Computed values

Crystal	Symmetry	Case	experiment	Theory	Remark	Result
Cd<sub>2</sub>ZnS<sub>2</sub>Se	P3m1	Ga atom occupying a Zn lattice site, 1 of 4 replaced	-	GGA-PBEsol	doubtful	total magnetization of the cell 0.109 μB; maximum local spin moment 0.033 μB
Lu<sub>2</sub>Pd<sub>2</sub>In	P4/mbm	-	-	r2SCAN meta-GGA	-	length of lattice vector a 7.622 Å; cell parameter along the c axis 3.598 Å; volumetric mass density 10.77 g/cc; mean nearest-neighbour (NN) spacing 2.832 Å; shortest nearest-neighbor distance 2.778 Å
TaGeSi(0001) surface	P3<sub>2</sub>12	d<sub>slab</sub> = 11.1 Å	-	GGA-PBEsol	-	surface formation energy 2.30 J/m²
wurtzite aluminum phosphide(10-10) surface	P6<sub>3</sub>mc	d<sub>slab</sub> = 10.1 Å	-	GGA-PBE	-	surface formation energy 0.79 J/m²
MgGeN<sub>2</sub> (magnesium germanium nitride)	R-3m	In atom occupying a Mg lattice site, 1 of 7 replaced	MgGeN2 (Pna21): band gap = 4.28 eV (film, optical transmittance)	r2SCAN meta-GGA	-	calculated largest eigenvalue gap in the neighborhood of the Fermi level 2.360 eV; calculated energy of the lowest unoccupied state relative to the highest occupied state 0.000 eV
MnFePdNi(110) surface	P4mm	d<sub>slab</sub> = 3.8 Å	-	GGA-PBEsol	-	mean nearest-neighbour (NN) spacing 2.429 Å; distance between the top and bottom atomic planes of the slab 2.068 Å; shortest nearest-neighbor distance 2.323 Å
GeSi<sub>2</sub>N<sub>4</sub>	Cc	neutral vacant N site (site 1 of 4), 28 atoms/cell	-	DFT-LDA	-	calculated largest eigenvalue gap in the neighborhood of the Fermi level 1.148 eV; calculated energy of the lowest unoccupied state relative to the highest occupied state 0.000 eV
Si5C3SnGe	Cm	-	-	DFT-LDA	doubtful: the cell and its end members may not have kept one structure	ΔH<sub>mix</sub> relative to Si<sub>5</sub>C<sub>3</sub>Ge<sub>2</sub> (Cm) and Si<sub>5</sub>C<sub>3</sub>Sn<sub>2</sub> (Cm) 36.28 meV per atom
RuNiSi<sub>2</sub>(100) surface	Pmn2<sub>1</sub>	d<sub>slab</sub> = 4.5 Å	-	r2SCAN meta-GGA	-	surface formation energy 2.19 J/m²
rocksalt strontium telluride(110) surface	Fm-3m	d<sub>slab</sub> = 9.4 Å	-	GGA-PBE	-	E<sub>vac</sub> − E<sub>VBM</sub> 3.73 eV
L10 PdAu(110) surface	-	d<sub>slab</sub> = 8.0 Å	-	r2SCAN meta-GGA	doubtful	DOS within ~0.2 eV of E<sub>F</sub> 0.852 states/eV per atom
PbRe<sub>2</sub>O<sub>6</sub>	R-3m	neutral interstitial O, 27 atoms/cell	-	GGA-PBE	-	maximum host-atom displacement Δr<sub>max</sub> 0.596 Å